Calculated properties

orthorhombic CaMgO<sub>2</sub> (calcium magnesium oxide) [Pmmn], ε<sub>biax</sub> = +2.4% in the (001) plane, all other strains zero
functional: HSE06+BSE
refractive index at 589 nm including excitonic effects: 1.967

monoclinic Cu<sub>4</sub>SnGeS<sub>6</sub> [Cm], +3% (100) biaxial strain
functional: DFT-PBEsol
out-of-plane strain ε<sub>⊥</sub> for the (100) orientation: -2.114 %

rhombohedral Cd<sub>2</sub>Zn<sub>3</sub>S<sub>3</sub>Se<sub>2</sub> [R3m]
functional: HISS+SOC
average volume per atom: 22.9 Å^3/atom

1T-titanium ditelluride [P-3m1], [1-100]–[11-20] shear strain: +1.5%
functional: DFT (LDA)
minimum optical phonon frequency ω<sub>min</sub> at the Γ point (imaginary modes negative): 103.1 cm^-1

monoclinic La<sub>6</sub>As<sub>2</sub>SbBi<sub>3</sub> [C2/m], P = 3 GPa
functional: PET-MAD-S 1.6 (machine-learned potential)
minimum optical phonon frequency ω<sub>min</sub> at the Γ point (imaginary modes negative): 44.80 cm^-1

hexagonal NiSn [P6<sub>3</sub>/mmc], ε_[0001] = +1.5%, uniaxial
functional: DFT-PBEsol
average volume per atom: 16.8 Å^3/atom
experiment: unstrained NiSn (P63/mmc): volume 18.18 Å³/atom (diffraction)

rhombohedral BaPdAlGa [R3m]
functional: PET-MAD-S 1.6 (machine-learned potential)
minimum optical phonon frequency ω<sub>min</sub> at the Γ point (imaginary modes negative): 67.94 cm^-1

hexagonal LaPtAs [P-6m2]
functional: DFT-r2SCAN
in-plane ρ<sub>0</sub> × λ (⊥ c): 40.02 10⁻¹⁶ Ω m²
ρλ along the c-axis: 33.40 10⁻¹⁶ Ω m²

hexagonal ordered Sn<sub>0.5</sub>Ge<sub>0.5</sub> [P-6m2]
functional: DFT-HSE06
average volume per atom: 28.8 Å^3/atom

orthorhombic Ta<sub>2</sub>O<sub>5</sub> (tantala) [Cmmm], [100]–[010] shear strain: +5.4%
functional: rev-vdW-DF2
E(ε) − E(0): 1.785 meV/atom
shear component of the stress tensor: 0.857 GPa

tetragonal CaPtAgGe<sub>2</sub> [I-4m2]
functional: SevenNet-0 (machine-learned potential)
average volume per atom: 20.2 Å^3/atom

tetragonal CdZn<sub>2</sub>S<sub>3</sub> [I-4m2], +1.5% (001) biaxial strain
functional: DFT-r2SCAN
out-of-plane strain ε<sub>⊥</sub> for the (001) orientation: -1.912 %